At the GFN1-xTB (tight binding) level, trigonal SnSi₅C₃Ge₃ (#156) shows a volume of 17.2 Å³/atom.

Measurements on Ta (P-421m) find a volume of 18.44 Å³/atom (295 K, diffraction). At the GGA-PBE level, Ta (Fm-3m) shows a volume of 18.8 Å³/atom.

According to r²SCAN, trigonal InAl₂P₃ (#156) has a volume of 22.1 Å³/atom.

In the lab, Cd3P2 (Pn-3m) shows a volume of 22.25 Å³/atom (diffraction). At the SevenNet-0 (machine-learned potential) level, cubic Cd₃P₂ (#224) shows a volume of 24.9 Å³/atom.